First-principles data

Within DFT (PBEsol), tetragonal CeIrAl₄Sn₂ [P4/mmm, tetragonal] is found to have a magnetic moment of 0.12 μB/atom. tetragonal MnFe₂Pt₂Pd₅ [P4mm, tetragonal] was studied in WC, where its magnetic moment equals 1.15 μB/atom. Within DFT-LDA, RuRh4Ni5 [P3m1] is found to have a magnetic moment of 0.34 μB/atom. Within HSE06 hybrid DFT, rhombohedral Ti₃MoSe₆ [R-3, rhombohedral] (same cell size and shape as Zr₃MoSe₆) (remark: doubtful) is found to have a magnetic moment of 0.00 μB/atom. Within DFT (PBEsol), Eu3Sn2Se2Te3 [C2/m] is found to have a magnetic moment of 2.10 μB/atom. Within rVV10, Rh5Co [P-3m1] is found to have a magnetic moment of 0.34 μB/atom. rhombohedral Zn₂In₃MnS₈ [R-3m, rhombohedral] was studied in DFT (PBEsol), where its magnetic moment equals 0.29 μB/atom. Within LAK, orthorhombic Co₃Pt₅ [Cmmm, orthorhombic] (magnetic ordering: ferromagnetic) is found to have a magnetic moment of 1.06 μB/atom. Within DFT-LDA, tetragonal Sc₂FeZn₄Ge₂ [I4/mmm, tetragonal] is found to have a magnetic moment of 0.18 μB/atom. trigonal HfVS₃Te [P3m1, trigonal] was studied in r²SCAN+rVV10, where its magnetic moment equals 0.21 μB/atom. In experiments on CrTe2 (P-3m1), the saturation moment per atom is 0.7 μB (magnetisation). Within mBEEF, CrTe2 [C2/m] (spins up-up-down) is found to have a magnetic moment of 0.29 μB/atom. monoclinic Pd₃Fe₇ [C2/m, monoclinic] was studied in HSE03, where its magnetic moment equals 2.27 μB/atom. Within rev-vdW-DF2, trigonal Sn₃VS₃Se₅ [P3m1, trigonal] is found to have a magnetic moment of 0.13 μB/atom. Within r2SCAN meta-GGA, NpPSe [P4/nmm] is found to have a magnetic moment of 1.23 μB/atom. tetragonal UAuP₂ [I4/mmm, tetragonal] was studied in r2SCAN meta-GGA (remark: doubtful), where its magnetic moment equals 0.38 μB/atom. Within HSE06 hybrid DFT, orthorhombic CeNiMg₃Al [Cmcm, orthorhombic] (remark: doubtful: it relaxed to a cell whose proportions differ from the given one's by over 8%) is found to have a magnetic moment of 0.30 μB/atom. Within DFT (PBEsol), orthorhombic Mn₃AlB₄ [Pmmm, orthorhombic] is found to have a magnetic moment of 0.26 μB/atom. Within DFT-LDA, tetragonal Ti₅Co₄Ag [P4/mmm, tetragonal] (uniaxial strain ∥ [110]: +1.5%) (remark: doubtful) is found to have a magnetic moment of 0.08 μB/atom. Within r2SCAN meta-GGA, tetragonal Fe₄Co₂PdNi [P4mm, tetragonal] (external pressure of 6 GPa) is found to have a magnetic moment of 2.05 μB/atom. As measured, unstrained MnCo2Ge (Fm-3m) has a saturation moment per atom of 1.245 μB (5 K, SQUID magnetometry). MnCo2Ge [Fm-3m] (-1.5% biaxial strain in the (001) plane) was studied in DFT (PBEsol), where its magnetic moment equals 1.25 μB/atom. tetragonal CrCu₂ZnN [P4/mmm, tetragonal] was studied in DFT-LDA, where its magnetic moment equals 0.24 μB/atom. tetragonal ZrCrAl₆ [P4/mmm, tetragonal] was studied in DFT (PBEsol), where its magnetic moment equals 0.21 μB/atom. trigonal Mo₂Re₂S₃Te₅ [P3m1, trigonal] (external pressure of 2 GPa) was studied in r2SCAN meta-GGA, where its magnetic moment equals 0.10 μB/atom. H4CuO2Cl2 [Pmna] was studied in rev-vdW-DF2, where its magnetic moment equals 0.11 μB/atom.